When rhombohedral yttrium magnesium chromium sulfide Y3Mg2CrS8 in R-3m is calculated with r²SCAN, the maximum local magnetic moment is 2.86 μ_B, the volume magnetization μ_0M is 0.00 T and the energy by which FM order is favored over the best competing order is -3 meV per magnetic atom. When Ag3InF7 in C2/c is calculated with r2SCAN+rVV10, the maximum local magnetic moment is 0.48 μ_B, the volume magnetization μ_0M is 0.00 T and the energy by which FM order is favored over the best competing order is -19 meV per magnetic atom. We ran r²SCAN on monoclinic nickel iron selenide NiFe2Se4 in C2/m and found that its maximum local magnetic moment is 3.46 μ_B, its volume magnetization μ_0M is 0.00 T, its absolute DOS spin polarization at E_F is 0.00 % and its energy by which FM order is favored over the best competing order is -28 meV per magnetic atom. We ran r²SCAN on Sc4Te3 in Cmmm and found that its maximum local magnetic moment is 0.59 μ_B, its volume magnetization μ_0M is 0.00 T, its absolute DOS spin polarization at E_F is 0.00 % and its energy by which FM order is favored over the best competing order is -65 meV per magnetic atom. When PrNi3Ge2 in P6/mmm is calculated with r²SCAN (remark: 4f moments left out), the maximum local magnetic moment is 0.35 μ_B, the volume magnetization μ_0M is 0.15 T, the absolute DOS spin polarization at E_F is 10 % and the energy by which FM order is favored over the best competing order is 6 meV per magnetic atom. We ran B3LYP on monoclinic barium yttrium tungsten oxide Ba7YW8O32 in C2 (remark: the magnetic order is undecided) and found that its maximum local magnetic moment is 0.29 μ_B and its volume magnetization μ_0M is 0.01 T. When monoclinic chromium uranium selenide CrUSe4 in P2_1/m is calculated with r2SCAN+rVV10, the maximum local magnetic moment is 2.89 μ_B, the volume magnetization μ_0M is 0.00 T, the absolute DOS spin polarization at E_F is 0.00 % and the energy by which FM order is favored over the best competing order is -5 meV per magnetic atom. When triclinic IrSb7Te16F48 in P1 is calculated with r2SCAN+rVV10 (remark: the magnetic order is undecided), the maximum local magnetic moment is 0.83 μ_B, the volume magnetization μ_0M is 0.02 T and the energy by which FM order is favored over the best competing order is 0.0 meV per magnetic atom. When tetragonal barium manganese arsenide in I4/mmm is calculated with r²SCAN, the maximum local magnetic moment is 3.94 μ_B, the volume magnetization μ_0M is 0.00 T and the energy by which FM order is favored over the best competing order is -439 meV per magnetic atom. Measurements on BaMn2As2 (I4/mmm) find an ordered moment of 3.88 μB (tetragonal ThCr2Si2-type, for Mn, 10 K, neutron powder diffraction). We ran r²SCAN on orthorhombic yttrium nickel silicide Y2Ni5Si3 in Ibam (remark: the magnetic order is undecided) and found that its maximum local magnetic moment is 0.17 μ_B, its volume magnetization μ_0M is 0.00 T, its absolute DOS spin polarization at E_F is 0.00 % and its energy by which FM order is favored over the best competing order is -1 meV per magnetic atom. When tetragonal copper oxide Cu4O3 in I4_1/amd is calculated with r²SCAN, the maximum local magnetic moment is 0.57 μ_B, the volume magnetization μ_0M is 0.00 T and the energy by which FM order is favored over the best competing order is -30 meV per magnetic atom. In the lab, Cu4O3 (I41/amd) shows an ordered moment of 0.46 μB (single crystal, for Cu, single-crystal neutron diffraction). We ran r²SCAN on orthorhombic potassium manganese arsenide K2MnAs2 in Ibam and found that its maximum local magnetic moment is 3.39 μ_B, its volume magnetization μ_0M is 0.23 T, its absolute DOS spin polarization at E_F is 100 % and its energy by which FM order is favored over the best competing order is 7 meV per magnetic atom. We ran r²SCAN on ZrMnFe in Cmcm and found that its maximum local magnetic moment is 2.85 μ_B, its volume magnetization μ_0M is 0.00 T, its absolute DOS spin polarization at E_F is 0.00 % and its energy by which FM order is favored over the best competing order is -8 meV per magnetic atom. We ran r²SCAN on orthorhombic strontium vanadium oxide SrV3O9 in C222_1 (remark: the magnetic order is undecided) and found that its maximum local magnetic moment is 0.37 μ_B, its volume magnetization μ_0M is 0.05 T and its energy by which FM order is favored over the best competing order is 0.0 meV per magnetic atom. When monoclinic MnGe23O48 in C2 is calculated with r2SCANh (remark: the magnetic order is undecided), the maximum local magnetic moment is 2.34 μ_B and the volume magnetization μ_0M is 0.04 T. We ran r2SCANh on monoclinic barium manganese vanadium oxide Ba16Mn7VO32 in Cm (remark: the magnetic order is undecided) and found that its maximum local magnetic moment is 3.17 μ_B, its volume magnetization μ_0M is 0.14 T and its energy by which FM order is favored over the best competing order is -9 meV per magnetic atom. When TiCrC2 in P63/mmc is calculated with r²SCAN, the maximum local magnetic moment is 0.65 μ_B, the volume magnetization μ_0M is 0.00 T, the absolute DOS spin polarization at E_F is 0.00 % and the energy by which FM order is favored over the best competing order is -7 meV per magnetic atom. We ran r2SCAN+rVV10 on Ti2Ge in P63/mmc and found that its maximum local magnetic moment is 0.39 μ_B, its volume magnetization μ_0M is 0.00 T, its absolute DOS spin polarization at E_F is 0.00 % and its energy by which FM order is favored over the best competing order is -6 meV per magnetic atom. When tetragonal barium scandium oxide Ba3Sc2O7 in I4/mmm is calculated with r²SCAN (remark: the magnetic order is undecided), the maximum local magnetic moment is 0.38 μ_B, the volume magnetization μ_0M is 0.12 T, the absolute DOS spin polarization at E_F is 100 % and the energy by which FM order is favored over the best competing order is 3 meV per magnetic atom. We ran r2SCAN+rVV10 on monoclinic Sn7CoHg8Ag16Se8S24 in Cm (remark: the magnetic order is undecided) and found that its maximum local magnetic moment is 2.25 μ_B, its volume magnetization μ_0M is 0.02 T, its absolute DOS spin polarization at E_F is 81 % and its energy by which FM order is favored over the best competing order is -1 meV per magnetic atom. We ran r²SCAN on La2IrO6 in P212121 and found that its maximum local magnetic moment is 1.10 μ_B, its volume magnetization μ_0M is 0.00 T and its energy by which FM order is favored over the best competing order is -17 meV per magnetic atom. We ran r²SCAN on tetragonal intermetallic FePt8 in I4/mmm and found that its maximum local magnetic moment is 3.58 μ_B, its volume magnetization μ_0M is 0.51 T, its absolute DOS spin polarization at E_F is 4 % and its energy by which FM order is favored over the best competing order is 44 meV per magnetic atom. We ran HSE06 on orthorhombic VNdO3 (remark: 4f moments left out) and found that its maximum local magnetic moment is 1.50 μ_B, its volume magnetization μ_0M is 0.00 T and its energy by which FM order is favored over the best competing order is -26 meV per magnetic atom. When cubic uranium trisilicide in Pm-3m is calculated with r²SCAN, the maximum local magnetic moment is 1.07 μ_B, the volume magnetization μ_0M is 0.00 T, the absolute DOS spin polarization at E_F is 0.00 % and the energy by which FM order is favored over the best competing order is -34 meV per magnetic atom. When cubic intermetallic Hf2CoIn in Fm-3m is calculated with r2SCAN+rVV10, the maximum local magnetic moment is 1.88 μ_B, the volume magnetization μ_0M is 0.00 T, the absolute DOS spin polarization at E_F is 0.00 % and the energy by which FM order is favored over the best competing order is -18 meV per magnetic atom. We ran r²SCAN on tetragonal molybdenum manganese boride Mo2MnB2 in P4/mbm and found that its maximum local magnetic moment is 2.75 μ_B, its volume magnetization μ_0M is 0.00 T, its absolute DOS spin polarization at E_F is 0.00 % and its energy by which FM order is favored over the best competing order is -20 meV per magnetic atom. When orthorhombic Co7O12As2 in Imma is calculated with r2SCAN+U, the maximum local magnetic moment is 2.59 μ_B, the volume magnetization μ_0M is 0.00 T and the energy by which FM order is favored over the best competing order is -26 meV per magnetic atom. We ran r²SCAN on four-layer hexagonal barium ruthenium trioxide and found that its maximum local magnetic moment is 0.94 μ_B, its volume magnetization μ_0M is 0.00 T, its absolute DOS spin polarization at E_F is 0.00 % and its energy by which FM order is favored over the best competing order is -9 meV per magnetic atom. Experiment gives BaRuO3 (3C cubic perovskite, Pm-3m) a saturation moment per atom of 0.16 μB. We ran r2SCAN0 on RbBa23Sr8O32 in P4/mmm (remark: the magnetic order is undecided) and found that its maximum local magnetic moment is 0.48 μ_B and its volume magnetization μ_0M is 0.01 T. When orthorhombic magnesium tantalum vanadium oxide Mg7Ta16VO48 in Fmmm is calculated with HSE06 (remark: the magnetic order is undecided), the maximum local magnetic moment is 2.16 μ_B and the volume magnetization μ_0M is 0.04 T. We ran r2SCAN+U on CdZn8Fe3(PO4)8 in P-1 (remark: the magnetic order is undecided) and found that its maximum local magnetic moment is 3.56 μ_B, its volume magnetization μ_0M is 0.22 T and its energy by which FM order is favored over the best competing order is 0.0 meV per magnetic atom. When orthorhombic calcium aluminum vanadium oxide Ca2AlVO5 in Ima2 is calculated with r²SCAN, the maximum local magnetic moment is 1.40 μ_B, the volume magnetization μ_0M is 0.00 T and the energy by which FM order is favored over the best competing order is -24 meV per magnetic atom.